Calculations on CaPt2 in P63/mmc with the RPA on formation and cohesion (on PBEsol's orbitals) yield a formation energy from exact exchange plus RPA correlation (EXX+RPA) of -0.86 eV/atom.
As measured, KAuO2 (Pmmm) has a density of 7.06 g/cm³ (X-ray powder diffraction). With r2SCANh, we obtain for KAuO2 in Pmmm a theoretical minimum direct energy gap of 3.02 eV and a calculated density of 7.07 g cm⁻³.
With r2SCAN meta-GGA, we obtain for Fe3O5 in C2/m, no. 12 a formation energy from the elements of -1.44 eV/atom.
With DFT (PBEsol), we obtain for LiHgMoO4 in P-1, no. 2 a Bader charge on O of -1.03 e.
Calculations on Cr8NiZn in P4mm, no. 99 (nonmagnetic calculation) with DFT (PBE) yield a bulk modulus of 222 GPa.
Experiment gives ZrH (P42/mmc) a volume of 13.01 Å³/atom (diffraction). With r2SCAN meta-GGA, we obtain for γ-ZrH a cell volume per atom of 13.1 Å3/atom.
Calculations on MnF3 in P21/c, no. 14 with r2SCAN+U yield a net spin moment of 1.00 μ_B/atom.
With r2SCAN+D4, we obtain for C3H3S2I in Fmm2 a cell volume per atom of 20.0 Å3/atom.
With r2SCAN+U, we obtain for Cs2CoPdF6 in P4/mmm, no. 123 a maximum on-site magnetic moment of 2.62 μ_B, a net magnetization of 0.00 T and a lowest energy among non-FM spin configurations, referenced to FM of -151 meV per magnetic atom.
In the lab, EuSO4 (BaSO4 type, Pnma) shows a density of 5.409 g/cm³ (X-ray diffraction). With r2SCAN+rVV10, we obtain for EuSO4 in I-4, no. 82 a calculated density of 5.57 g cm⁻³, an energy relative to the most stable decomposition products of 91 meV per atom and an E_coh of 5.14 eV/atom.
With HSE06 hybrid DFT, we obtain for Cs2TeI4Br2 in I4/mmm, no. 139 a theoretical minimum direct energy gap of 2.29 eV.
With r2SCAN meta-GGA, we obtain for Na4Si2As2O3 in R32, no. 155 a formation energy from the elements of -1.58 eV/atom.
Calculations on K5Sc3Mo2S10 in C2/m, no. 12 with r2SCAN+rVV10 yield a calculated density of 3.22 g cm⁻³, an energy relative to the most stable decomposition products of 33 meV per atom and an E_coh of 4.64 eV/atom.
With HSEsol, we obtain for RbLiSe in P4/nmm, no. 129 a theoretical minimum direct energy gap of 3.39 eV, a calculated density of 3.70 g cm⁻³ and an energy relative to the most stable decomposition products of -42 meV per atom.
With r2SCAN meta-GGA, we obtain for BaXeF8 in I-4, no. 82 a formation energy from the elements of -1.72 eV/atom.
Calculations on NaNb3O6 in Immm, no. 71 with r2SCAN meta-GGA yield a cell volume per atom of 11.9 Å3/atom.
With r2SCAN meta-GGA, we obtain for EuPdTl2 in Cmcm, no. 63 a calculated density of 11.11 g cm⁻³, an energy relative to the most stable decomposition products of -13 meV per atom, an E_coh of 3.11 eV/atom and a DOS at EF of 0.61 per eV per atom.
With r2SCAN meta-GGA, we obtain for GaCr4Se8 in F-43m a formation energy from the elements of -0.78 eV/atom.
Measurements on ZnIn2S4 (Fd-3m) find a band gap of 2.4 eV (spinel, 80 K, photoluminescence and resonant Raman). With GW (G0W0@r2SCAN), we obtain for cubic ZnIn2S4 in Fd-3m, no. 227 a theoretical energy gap of 2.66 eV.
In experiments on ScVO4 (I41/amd), the optical gap is 3.49 eV (77 K, lowest band of the luminescence excitation spectrum). Calculations on scheelite-type ScVO4 in I41/a with HSE06 hybrid DFT yield a theoretical energy gap of 3.98 eV.
Calculations on VMnB2 in C2/c with r2SCAN meta-GGA yield a calculated density of 6.08 g cm⁻³, an energy relative to the most stable decomposition products of 66 meV per atom, an E_coh of 5.70 eV/atom and a DOS at EF of 0.43 per eV per atom.
Measurements on VO(PO4) (Pnma) find a volume of 11.87 Å³/atom (diffraction). Calculations on VO(PO4) in P4/n with r2SCAN+U yield a cell volume per atom of 11.4 Å3/atom.
With DFT (PBE), we obtain for Mn3Si in Pm-3n, no. 223 a net spin moment of 0.00 μ_B/atom.
With r2SCAN meta-GGA, we obtain for Sc3Ni6SiB2 in R-3m, no. 166 a calculated density of 6.20 g cm⁻³, an E_coh of 5.40 eV/atom and a DOS at EF of 0.49 per eV per atom.